Crystal; Symmetry; Case; measured; Method; Remark; Result
Cd₇ZnSeTe₇; R3m, rhombohedral; -; -; hybrid DFT (HSE06); -; calculated bandgap 1.2 eV
SrAuZn₂Ga; I4mm, tetragonal; -; -; rev-vdW-DF2; -; calculated bandgap 0.0 eV
FeCo₄Pt₆Ni; Pmm2, orthorhombic; -; -; HSEsol; -; "N(E) within ~0.4 eV of EF 0.379 states/eV per atom; degree of spin polarisation around EF -39.56 %; largest local magnetic moment (spin contribution) 3.552 μ_B"
GeCl₃F₃Si; C2/m, monoclinic; -; -; PET-MAD-S 1.6+D3(BJ) (machine-learned potential); -; average volume per atom 23 Å³/atom
UNiP₂; P4/nmm, tetragonal; -; -; DFT (LDA); -; magnetic moment per atom 0.2 μB per atom
Bi₃InS₂Te₄; R3m, rhombohedral; -; -; r2SCAN+D3(BJ); -; formation energy from the elements -0.4 eV/atom
Cu₂ZnGeSTe₃; Amm2, orthorhombic; -; -; optPBE-vdW; doubtful: it includes the strain energy of another functional's geometry; total-energy difference E − E(ordered Cm) 25.03 meV/atom
GaAlSe₃; Cmc2₁, orthorhombic; +2.4% (010) biaxial strain, out-of-plane dimension fixed; -; r2SCAN+D4; -; calculated smallest direct gap 2.003 eV
ScFe₂Ga₄; I4/mmm, tetragonal; pressure: 2 GPa; -; DFT (PBEsol); -; "N(E) within ~0.2 eV of EF 0.606 states/eV per atom; degree of spin polarisation around EF -8.18 %; largest local magnetic moment (spin contribution) 1.715 μ_B; magnetocrystalline anisotropy K per atom (K > 0 for an easy axis) -0.089 meV/atom; magneto-crystalline anisotropy energy (MAE) per volume (positive values favour an easy axis) -1.026 MJ/m³; local orbital moment on the most magnetic species 0.043 μ_B"
InYTe₂; Cccm, orthorhombic; -; -; MACE-MPA-0 (machine-learned potential); without LO-TO splitting; highest-frequency Γ mode without LO–TO splitting 134 cm^-1
Gd6TaO12; R-3; -; -; TM; -; "N(E) within ~0.4 eV of EF 0.244 states/eV per atom; degree of spin polarisation around EF 95.13 %; largest local magnetic moment (spin contribution) 6.713 μ_B"
NaPuCO₅; P6₃/mmc, hexagonal; (112̄0) in-plane biaxial strain of +1.2%; -; DFT (PBEsol); doubtful; harmonic average of the effective mass of holes over crystal directions 9.066 m_0
W7Co6; R-3m; +2.4% biaxial strain in the (10-10) plane; -; DFT (r2SCAN); -; (101̄0) out-of-plane strain -1.974 %
ilmenite-type calcium metastannate; -; -; band gap 4.4 eV (powder, optical absorption); hybrid DFT (HSE06); -; calculated bandgap 4.8 eV
Sr₂Pt₃LiAs₄; P4̄m2, tetragonal; constrained to the Sr₂Pt₃LiSb₄ lattice; -; r2SCAN+SOC; doubtful; N(E) within ~0.2 eV of EF 0.399 states/eV per atom
Cs₂PdH₆; Fm3̄m, cubic; constrained to the Rb₂PdH₆ lattice; -; DFT (r2SCAN); -; "Poisson's ratio (Voigt–Reuss–Hill average) 0.417; vL (polycrystal) 2.829 km/s; aggregate shear-wave velocity VS 1.065 km/s; elastic Debye temperature θD 139.3 K"